compound	symmetry	case	theory	remark	net moment [μB/atom]	expt.
Co5Pd3	R3m, No. 160	-	OFR2	-	1.2	-
HfCo3	Pm-3m, No. 221	-	LDA	-	0.3	HfCo3 (C15, Fd-3m): saturation moment per atom = 0.09 μB
Na2FeRuO6	R-3, No. 148	-	GGA-PBEsol	-	0.2	-
BaSrZrMnO6	F-43m	spins 120° spiral	GGA-PBEsol	-	0.0	-
Mo4Rh8Co3Ni	Cm, No. 8	(010) in-plane biaxial strain of -1%	r²SCAN	-	0.3	-
Gd2AgZn	P4/mmm, No. 123	(001) in-plane biaxial strain of +1%	MS-B86bl	-	3.7	-
CuSnO2	C2/m, No. 12	-	rVV10	-	0.0	-
monostrontium ruthenate	I4/mcm, No. 140	at 1.5 GPa	r2SCAN+rVV10	-	0.4	SrRuO3 (orthorhombic perovskite, Pnma) at ambient pressure: saturation moment per atom = 0.32 μB (single crystal, magnetization)
fcc elemental iron	Fm-3m, No. 225	-1.5% [110] uniaxial strain	LDA	-	2.4	Fe (fcc, Fm-3m): saturation moment per atom = 2.5 μB (film, metastable fcc, epitaxial, high-spin, lattice constant 3.65 A)
Mn2Fe2Al7	C2/m	-	r²SCAN	-	0.8	-
BiVO3	R3c, No. 161	fixed BiNiO3 cell	GGA-PBEsol	-	0.4	-
SrMn3O4	Cmmm, No. 65	-	WC	-	1.4	-
CrP2Se6	R3, No. 146	(0001) in-plane biaxial strain of -1.5%	HSE	-	0.2	-
Cr2Pd3Pt5	Pm	spins alternating (001) planes	AM05	-	0.0	-
Co2PdGeSi2	P4/mmm, No. 123	at 6 GPa	GGA-PBEsol	-	0.2	-
ZnV2O4	I4_1/amd, No. 141	(001) in-plane biaxial strain of +3%	r²SCAN	-	0.0	-
CoAuAgIn	I-4m2, No. 119	-	LDA	-	0.0	-
Hf4NbMoSe6Te6	P1, No. 1	-	rVV10	-	0.0	-
K2MnSe2	Ibam	-	HSE	not the ground state	1.0	-
TaCo2	I4/mmm	-	LAK	-	1.0	-
MgV4Co5	P4/mmm, No. 123	-	MS0	-	0.7	-
Pt5Ni2	I4/mmm, No. 139	+0.5% [110] uniaxial strain	HISS	doubtful: the cells may be in different spin or electronic states, so their differences needn't come from the stated change	0.6	-
VRh	Pmma	on the lattice of NbRh	TPSS	-	0.6	-
Zr2VS4Se2	Cm, No. 8	-	r2SCAN+D3(BJ)	-	0.1	-
PtNi7	P-6m2, No. 187	-	MS-B86bl	-	0.7	-
CoPd3	Cmmm	-	MS0	doubtful: the cell isn't fully relaxed	0.8	CoPd3 (phase not stated): saturation moment per atom = 0.84 μB
Fe2Pt2Ni5	C2/m	-	GGA-PBEsol	-	1.0	-
Ni7Sn	P-6m2, No. 187	(0001) in-plane biaxial strain of -2.4%	SCAN+rVV10	-	0.4	-
NiAgF4	Cmmm, No. 65	-	vdW-DF-C09	-	0.2	-
Cr3Au7	C2/m, No. 12	-	GGA-PBEsol	not the ground state	1.2	-
Fe2InSi	P4/mmm	-	MS-B86bl	-	0.2	-
barium iron tantalate	P4/mmm, No. 123	(001) in-plane biaxial strain of -1.6%	BLYP	not the ground state	0.4	-